Task: estimate the r²SCAN+rVV10 result for ScSb (P63/mmc, no. 194) (at p = 2 GPa).
Answer: mean atomic volume 25.1 Å³ per atom
Experiment gives ScSb (Fm-3m) at ambient pressure a volume of 24.87 Å³/atom (diffraction).

Q: What does PBEsol give for Mg3SSe2 (Immm, no. 71)?
A: The mean atomic volume is 19.3 Å³ per atom.

Task: estimate the HISS result for Mo2V (I4/mmm, no. 139).
Answer: mean atomic volume 14.4 Å³ per atom

Q: What does r²SCAN+rVV10 give for ScTlF6 (R-3, no. 148)?
A: The mean atomic volume is 14.3 Å³ per atom.

Q: What does PET-OMat-S+D3(BJ) (machine-learned potential) give for Mg3NBi (Pm-3m)?
A: The mean atomic volume is 16.7 Å³ per atom.

Q: What does OFR2 give for AlAgY (P-62m, no. 189)?
A: The mean atomic volume is 20.7 Å³ per atom.

Q: What does PET-MAD-S 1.6 (machine-learned potential) give for TaGeP (P4/nmm, no. 129)?
A: The mean atomic volume is 15.9 Å³ per atom.

Task: estimate the PET-MAD-S 1.6 (machine-learned potential) result for Ti2WB2 (P4/mbm).
Answer: mean atomic volume 11.5 Å³ per atom